Simulation summary

At the DFT-PBE level, CoPt2Cu (Pmmm) shows a volume of 13.7 Å3/atom.

According to DFT-r2SCAN, Ag2TaNbO6 (R-3) has a volume of 12.1 Å3/atom.

At the DFT-PBE level, BaCuInH6 (F-43m) shows a volume of 13.2 Å3/atom.

According to PET-OMat-S (machine-learned potential), RuCu (P6̄m2, hexagonal) has a volume of 13.1 Å3/atom.

According to DFT-PBE, TiTa₂Nb₂N₅ (C2/m, monoclinic) ((001) in-plane biaxial strain of -1%) has a volume of 10.5 Å3/atom.

According to SevenNet-l3i5 (machine-learned potential), Hg4S3Te (I-42m) (I-42m order) has a volume of 29.2 Å3/atom.

At the DFT-PBEsol level, YScIn₂N₄ (R3̄m, rhombohedral) (-3% [112̄0] uniaxial strain) shows a volume of 12.4 Å3/atom.

At the DFT-r2SCAN level, TaNbCo₆ (P6̄m2, hexagonal) shows a volume of 11.7 Å3/atom.

According to PET-OMAD-S (machine-learned potential), ZrTa₄C₅ (R3̄m, rhombohedral) ((0001) in-plane biaxial strain of +1.5%) has a volume of 11.4 Å3/atom.

According to PBEsol+D3, zinc-blende aluminum phosphide (F4̄3m, cubic) has a volume of 20.4 Å3/atom.

At the DFT-PBEsol level, ZrMoN₂ (R3̄m, rhombohedral) shows a volume of 10.7 Å3/atom.

According to PET-OMAD-S (machine-learned potential), low quartz (silica) has a volume of 12.9 Å3/atom. In the lab, it shows a volume of 12.58 Å³/atom (diffraction).